Task: estimate the hybrid DFT (HSE06) result for Bi₂Sr₂S₅ [Pnma].
Answer: calculated direct gap Eg^dir 1.87 eV and calculated energy gap including spin-orbit interaction 1.35 eV

Q: What does hybrid DFT (HSE06) give for V₃BiO₉ [C222₁]?
A: The calculated band gap Eg is 4.0 eV.

Task: estimate the DFT (r2SCAN) result for Ga₃O₃N [Imm2].
Answer: ΔHf -1.6 eV atom⁻¹

Q: What does DFT (r2SCAN) give for Mg₁₀SrLi₂ [Fmmm]?
A: The calculated density is 1.81 g/cm^3, the formation energy ΔEcp relative to the most competing phases is 22 meV/atom, the cohesive energy Ec is 1.74 eV atom⁻¹ and the total density of states (TDOS) at EF is 0.57 per eV per atom.

Q: What does DFT (LDA) give for L10 TiGa [P4/mmm]?
A: The compression modulus is 140 GPa.

Q: What does r²SCAN+rVV10 give for In₄PdCa [Cmcm]?
A: The volume is 23 Å3/atom.

Q: What does DFT (r2SCAN) give for the (110) surface of Cu2TiAl [Fm-3m]?
A: The meta-GGA (r2SCAN) adsorption energy for *H is -0.74 eV, the ΔE_OH* (r2SCAN) is -1.636 eV and the r2SCAN adsorption energy of H relative to that of OH is 0.90 eV.

Task: estimate the r²SCAN+rVV10 result for the (110) surface plane of Sb₅Se [Imm2].
Answer: work function 4.3 eV

Q: What does DFT (r2SCAN) give for the (001) surface of BaLa2O2 [I4/mmm]?
A: The surface energy σ is 0.4 J/m2.

Task: estimate the r²SCAN+U result for Ti₇HfSi₈O₂₈ [C2] (remark: the magnetic order is undecided).
Answer: maximum local magnetic moment 1.37 μ_B, magnetisation μ0M 0.05 T and FM stabilisation energy against the most favourable competing order -5 meV per magnetic atom

Task: estimate the DFT (r2SCAN) result for SnCu₂Th₂ [P4/mbm].
Answer: volume 23 Å3/atom

Q: What does DFT (r2SCAN) give for Os₂USi₂ [I4/mmm]?
A: The particle elongation (Gibbs–Wulff construction) is 1, the particle flatness (Wulff model) is 1.32, the area fraction of the dominant facet family in the Wulff shape is 25 %, the ⟨γ⟩_Wulff is 2.272 J/m2, the formation energy at a particle size of 5 nm is -0.383 eV atom⁻¹ and the sphericity (Wulff construction) is 0.96.

Task: estimate the DFT (r2SCAN) result for a neutral vacancy on the oxygen sublattice in barium arsenate (Ba₃(AsO₄)₂) [R3̄m].
Answer: ΔM_tot per vacancy 0.00 μ_B

Q: What does DFT (r2SCAN) give for calcium iridate (CaIrO₃) [Pnma]?
A: The maximum local magnetic moment is 0.46 μ_B, the magnetisation μ0M is 0.20 T and the abs(P(EF)) is 82 %.
Experiment gives CaIrO3 (Cmcm) a saturation moment per atom of 0.008 μB (polycrystal, 5 K, SQUID magnetometry).

Q: What does DFT (r2SCAN) give for TcV₈Zr₃Ca₄O₃₂ [Fmm2]?
A: The ΔHf is -2.9 eV atom⁻¹.

Task: estimate the RPBE result for the (11-20) surface of Fe3Co3Si2 [R3m] (remark: on (11−20), next to Co, Fe and Si).
Answer: E_ads(dissociated N₂, adjacent fragments, RPBE) -0.07 eV